DFT results

Within r2SCAN, Gd$_{2}$B [R$\bar{3}$m, rhombohedral] is found to have a magnetic moment per atom of 5.36 μ_B/atom.
InAl$_{5}$N$_{6}$ [P31m, trigonal] was studied in r2SCAN, where its cell volume per atom equals 11.1 Å³ per atom.
Al$_{5}$N$_{2}$P$_{3}$ [R3m, rhombohedral] (uniaxial strain ∥ [11$\bar{2}$0]: -2.4%) was studied in HISS, where its calculated E$_{g}$ equals 0.91 eV.
Within rVV10, Hf3ZrNb2N6 [P-6m2] is found to have a DOS near E$_{F}$ (about ±0.4 eV) of 0.358 states/eV per atom.
Sr$_{2}$SnPbO$_{6}$ [Cm, monoclinic] was studied in HSE06, where its frequency of the highest optical mode at Γ in the computed cell equals 673.8 cm⁻¹ and its enthalpy of mixing ΔH$_{mix}$ from the C2/m end members SrSnO$_{3}$ and SrPbO$_{3}$ equals 2.612 meV atom⁻¹.
When unstrained AgAlSe2 (I-42d) is measured, the band gap is 2.55 eV. Within TASK, chalcopyrite AgAlSe$_{2}$ (uniaxial strain ∥ [100]: -1%) is found to have a calculated minimum direct band gap of 2.779 eV.
Ru$_{4}$NiPd$_{3}$P$_{4}$ [P$\bar{4}$3m, cubic] was studied in LDA (remark: doubtful), where its DOS near E$_{F}$ (about ±0.4 eV) equals 0.525 states/eV per atom.
Mg$_{2}$CdHgSe$_{4}$ [Pm, monoclinic] was studied in r2SCAN, where its G$_{VRH}$ equals 10.26 GPa, its polycrystalline Young's modulus (Hill) equals 27.24 GPa, its VRH Poisson's ratio equals 0.328, its isotropic aggregate V$_{P}$ equals 2.864 km s⁻¹ and its polycrystalline shear wave velocity equals 1.450 km s⁻¹.